At the DFT-LDA level, tetragonal Sr₃Lu₂O₅Te (No. 123) shows a volume of 18 Å³/atom. According to r2SCAN meta-GGA, monoclinic Na₂In₃BrCl₄ (No. 12) has a formation energy of -1.3 eV/atom. At the r2SCAN meta-GGA level, tetragonal CaCuRuGe₂ (calcium copper ruthenium germanide) (No. 119) shows a lowest optical phonon at the zone centre (negative if imaginary) of 120.7 cm⁻¹. According to r²SCAN+SOC, rhombohedral intermetallic Ca₂AgPt₃ (No. 166) has a density of states within about 0.2 eV of the Fermi level of 0.523 states/eV per atom. According to DFT-LDA, rhombohedral Pb₃Sn₂S₃Se₂ (No. 160) has a formation energy of -0.6 eV/atom. According to mBEEF, Ta2Mo (P4/mmm) has a density of states within about 0.2 eV of the Fermi level of 0.876 states/eV per atom. According to HSE06 hybrid DFT, MnPtCoNi5 (P4/mmm) has a volume of 12 Å³/atom. According to AM05, monoclinic LuScTi₂O₇ (lutetium scandium titanium oxide) (No. 5) (remark: doubtful) has a mean electron effective mass of 3.52 m_e. At the DFT (PBEsol) level, tetragonal LaInTe (lanthanum indium telluride) (No. 129) (remark: without LO-TO splitting) shows a highest zone-center phonon frequency of 159 cm-1. According to rVV10, trigonal Ti₃TeSe₅ (No. 157) has a formation energy of -1.0 eV/atom. According to r2SCAN meta-GGA, monoclinic Ca₄TeSI₂ (No. 10) has a density of states within about 0.4 eV of the Fermi level of 0.449 states/eV per atom. According to r2SCAN meta-GGA, rhombohedral PbSnSSe (No. 160) (under 1.5 GPa pressure) has a change in volume of -2.639 %. According to r2SCAN meta-GGA, cubic intermetallic AuZn (No. 221) (in the AuCu lattice) has a density of states within about 0.2 eV of the Fermi level of 0.214 states/eV per atom and a mean Fermi velocity of 16.05 10⁵ m/s. According to HSE06 hybrid DFT, tetragonal intermetallic Ti₂ZnAl (No. 139) has a volume of 16 Å³/atom. At the PET-OMAD-S (machine-learned potential) level, In2O3 (C2/m) (+1.5% uniaxial strain along [100]) (remark: without LO-TO splitting) shows a highest zone-center phonon frequency of 610 cm-1. Experiment gives unstrained In2O3 (cubic bixbyite, Ia-3) a highest zone-centre phonon of 636.2 cm⁻¹ (single crystal, 10 K, Raman spectroscopy). According to PET-OMat-S (machine-learned potential), ZnGaSn (Fmmm) (remark: doubtful: it relaxed to a cell whose proportions differ from the given one's by over 8%; without LO-TO splitting) has a highest zone-center phonon frequency of 171 cm-1. At the DFT-LDA level, tetragonal ZrNi₂Si₂ (zirconium nickel silicide) (No. 139) (under 5 GPa pressure) shows a density of states within about 0.2 eV of the Fermi level of 0.562 states/eV per atom. According to HSE06 hybrid DFT, monoclinic lutetium tantalate (LuTaO₄) (No. 13) has a shortest distance from Lu to its first shell of neighbours of 2.203 Å and a longest distance from Lu to its first shell of neighbours of 2.975 Å. According to optB86b-vdW, cubic intermetallic Ti₂NbPt (No. 225) has a volume of 16 Å³/atom. According to r2SCAN meta-GGA, rhombohedral NaScIn₂Cl₆ (sodium scandium indium chloride) (No. 146) (remark: doubtful) has a mean electron effective mass of 3.19 m_e. According to DFT-LDA, tetragonal Ag₂CdPbS₄ (silver cadmium lead sulfide) (No. 121) (remark: without LO-TO splitting) has a highest zone-center phonon frequency of 293 cm-1. According to HISS, ZnTl2SnP4 (I-42m) has a calculated smallest direct gap of 1.050 eV. According to vdW-DF2, GaAl2As3 (I-4m2) (at 2 GPa) has a calculated band gap of 0.7 eV. At the rVV10 level, trigonal Zr₂SnPtS₈ (zirconium tin platinum sulfide) (No. 156) shows a lowest optical phonon at the zone centre (negative if imaginary) of 20.16 cm⁻¹.